Computed values

SrCd2As2(0001) (space group P-3m1) (22.0 Å slab) was studied in revTPSS (remark: doubtful: it includes the strain energy of another functional's geometry), where its surface energy per unit area equals 0.51 J/m2.
In2GaAlSe6 (space group R3) was studied in PET-OMAD-S (machine-learned potential), where its heat of formation equals -0.52 eV per atom.
Within GGA-PBE, ordered Ga0.5Al0.5Sb (space group Cm) (remark: without LO-TO splitting) is found to have a top zone-centre optical mode of 226 1/cm.
YSc2Al3N6 (space group Cm) was studied in MACE-MPA-0 (machine-learned potential), where its atomic volume equals 11.2 A^3/atom.
A neutral Pt vacancy (site 2 of 3) in Pt3TeSe5 (space group P3m1) (36-atom cell, from the pure elements) was studied in vdW-DF2 (remark: doubtful: it includes the strain energy of another functional's geometry), where its defect formation energy equals 0.80 eV.
Within GGA-PBEsol, In_Ge in KAgGeF6 (space group F-43m) (on 1 of 4 sublattice sites) (remark: doubtful: it includes the strain energy of another functional's geometry) is found to have a ΔE_sub of 1.34 eV.
Within GGA-PBEsol, Mn3As2 (space group C2/m) is found to have an a-axis lattice constant of 12.34 angstrom, a unit cell dimension b of 3.473 angstrom, a lattice parameter c of 8.214 angstrom, a crystal density of 7.857 g/cm^3, an average nearest-neighbor distance of 2.412 angstrom and a conventional-cell β of 130.9 deg. As measured, it has a = 13.167, b = 3.681, c = 8.988 Å (monoclinic, room-temperature stable, 250 K, neutron powder diffraction, on the paper's own axes).
NbSe2 (space group P6_3/mmc) was studied in PBE+D3(BJ), where its atomic volume equals 21.2 A^3/atom. Experiment gives NbSe2 (P63/mmc) a volume of 21.44 Å³/atom (diffraction).